Simulation summary

r2SCAN predicts that the (10$\bar{1}$0) surface of TiMoN$_2$ (P$\bar{3}$m1) (4.9 Å slab) (remark: doubtful: it includes the strain energy of another functional's geometry) has a surface energy per unit area of 1.97 J/m2.

MACE-MPA-0+D3(BJ) (machine-learned potential) predicts that Hf2N2ClBr (R3m) has a minimum optical phonon frequency ω$_{min}$ at the Γ point (imaginary modes negative) of 87.16 1/cm.

PBE predicts that the (11$\bar{2}$0) surface of LiInTe$_2$ (P3m1) (9.2 Å slab) has an electron affinity χ of 4.37 eV.

PBE+D3(BJ) gives HfPt$_2$Se$_3$S$_2$Te (Cm) (remark: doubtful) an electronic density of states near the Fermi level (within about 0.4 eV) of 0.213 states/eV per atom.

LDA predicts that a neutral O interstitial in α-Ti (P63/mmc) (36-atom cell, from the pure elements) (remark: doubtful: it includes the strain energy of another functional's geometry) has a formation enthalpy of -6.65 eV.

PBE+D3(BJ) gives a neutral Ga-on-Te antisite defect (GaTe) (site 2 of 3) in monoclinic GaTe (36-atom host supercell) an average outward breathing displacement of the defect's nearest neighbours of -0.068 Å and a largest displacement magnitude among host-lattice atoms of 0.284 Å.

PBEsol predicts that a substitutional Ag impurity at the Cu site (AgCu) in SnCuPF (P4/mmm) (12.5% Ag doping) has an electronic density of states near the Fermi level (within about 0.4 eV) of 0.162 states/eV per atom.

r2SCAN+rVV10 gives a two-dimensional (2D) nanosheet of GeSn$_2$S$_3$Se$_3$ (Cm) (layer count 2) a direction-averaged hole mass m$_h$ (harmonic mean) of 0.524 m_e.

r2SCAN gives a neutral Si interstitial (Si$_{i}$) in ordered Ge$_{0.9}$Si$_{0.1}$ (Cm) (30-atom simulation cell, Si-rich chemical potentials) (remark: doubtful: it includes the strain energy of another functional's geometry) a formation enthalpy of 4.18 eV.

r2SCAN+rVV10 predicts that the (100) surface of ZrRuNiSi$_2$ (I$\bar{4}$m2) (7.7 Å slab) (remark: doubtful: it includes the strain energy of another functional's geometry) has a surface energy per unit area of 2.75 J/m2.

PBE+D3(BJ) gives ordered HfS$_{1.5}$Se$_{0.5}$ (Cm) a lattice parameter a of 13.29 Å, a lattice parameter b of 3.633 Å, a unit-cell edge length c of 6.286 Å, a volumetric mass density of 6.612 g/cm^3, a mean nearest-neighbour distance of 2.558 Å and a conventional unit cell angle β of 118.2 °.

PBE gives a substitutional Ag impurity at the Hg site (AgHg) (next to 3 Se and 1 Te) in ordered HgSe$_{0.5}$Te$_{0.5}$ (R3m) (substituted fraction x = 1/14) a ΔE$_{sub}$ of 0.45 eV.

PBE predicts that the (010) surface of Ta2O5 (Cmmm) (6.6 Å film) has an E$_{vac}$ − E$_{VBM}$ of 5.62 eV.

MACE-MPA-0 (machine-learned potential) gives RbK3Hg2O4 (Amm2) a formation energy per atom of -1.17 eV per atom.

PBE+D3 predicts that the (100) surface of Al2BP3 (I-4m2) (3.6 Å film) has an electron affinity χ of 4.07 eV.

PBEsol predicts that MgHgZnTe$_3$ (P3m1) has a lattice parameter a of 4.477 Å, a unit-cell edge length c of 11.03 Å, a volumetric mass density of 5.836 g/cm^3, a mean nearest-neighbour distance of 2.720 Å and a shortest interatomic contact of 2.641 Å.

r2SCAN+D3(BJ) gives InSbTe$_3$ (C2/m) (remark: doubtful) an electronic density of states near the Fermi level (within about 0.2 eV) of 0.151 states/eV per atom.

PBE gives Ge (Ia-3) an atomic volume of 22.0 A^3/atom. In experiments on Ge (Fd-3m), the volume is 22.64 Å³/atom (298 K, diffraction).

PW91 predicts that a substitutional Mo impurity at the Ti site (MoTi) in ordered Hf$_{0.5}$Ti$_{0.5}$C (Pmmn) (substituted fraction x = 1/8) (remark: doubtful: it includes the strain energy of another functional's geometry) has a ΔE$_{sub}$ of 1.31 eV.

PBE gives TaMnSi$_4$ (C2/m) a lattice parameter a of 8.422 Å, a lattice parameter b of 3.221 Å, a unit-cell edge length c of 6.322 Å, a volumetric mass density of 7.262 g/cm^3, a mean nearest-neighbour distance of 2.552 Å and a conventional unit cell angle β of 111.8 °.

PBE gives a substitutional C impurity at the B site (CB) in Mo$_3$B (Cmcm) (substituted fraction x = 1/6) a ΔE$_{sub}$ of 1.03 eV.

r2SCAN predicts that a substitutional Nb impurity at the Hf site (NbHf) in a sheet of ordered Sn$_{0.5}$Ge$_{0.5}$HfO$_3$ (substituted fraction x = 1/6) has a lattice parameter a of 5.300 Å, a thickness between the outermost atoms of 4.274 Å, a ⟨d⟩ from the doped site to its 6 NNs of 2.056 Å and a ΔA$_{atom}$/A$_{atom}$ of -0.918 %.

SevenNet-0 (machine-learned potential) predicts that the (100) surface of BaFe$_2$PAs (I4mm) (3.8 Å slab) has a surface energy per unit area of 0.93 J/m2.

PBE predicts that the (010) surface of Ca$_2$GaSn (Amm2) (6.8 Å slab) has an electronic density of states near the Fermi level (within about 0.2 eV) of 0.716 states/eV per atom.